Calculated properties

| Compound | Symmetry | Case | Method | Volume per atom [A^3/atom] | experimental value |
|---|---|---|---|---|---|
| Ta3CN2 | P63/mmc | - | MACE-MPA-0 (machine-learned potential) | 11.0 | - |
| Cs2InBiF6 | Fm-3m | - | DFT-LDA | 20.9 | - |
| copper dialuminide (CuAl<sub>2</sub>) | I4/mmm, no. 139 | - | DFT (r2SCAN) | 14.2 | CuAl2 (I4/mcm): volume 14.96 Å³/atom (diffraction) |
| Ba2ZrHfO6 | Fm-3m | - | SevenNet-0 (machine-learned potential) | 15.1 | - |
| ilmenite silver bismuthate | - | uniaxial strain ∥ [0001]: +2.4% | DFT (PBEsol) | 14.6 | unstrained AgBiO3 (R-3): volume 14.81 Å³/atom (diffraction) |
| ZrGeSi | P2, no. 3 | external pressure of 8 GPa | DFT (r2SCAN) | 16.4 | - |
| PbSi3C2Ge2 | Cmm2 | -1% uniaxial strain along [001] | DFT (r2SCAN) | 16.8 | - |
| B3AlN2Sb2 | P3m1 | - | DFT (PBEsol) | 13.2 | - |
| Al<sub>3</sub>As<sub>2</sub>Sb | I-4m2, no. 119 | - | DFT (r2SCAN) | 25.0 | - |
| PbHgF3 | R3c | - | PET-MAD-S 1.6 (machine-learned potential) | 17.4 | - |
| TiV<sub>2</sub>NbO<sub>8</sub> | C2/m, no. 12 | +0.5% equibiaxial strain in (010) | PET-OMat-S (machine-learned potential) | 11.2 | - |
| Ge5C | Imm2 | - | GFN1-xTB (tight binding) | 20.0 | - |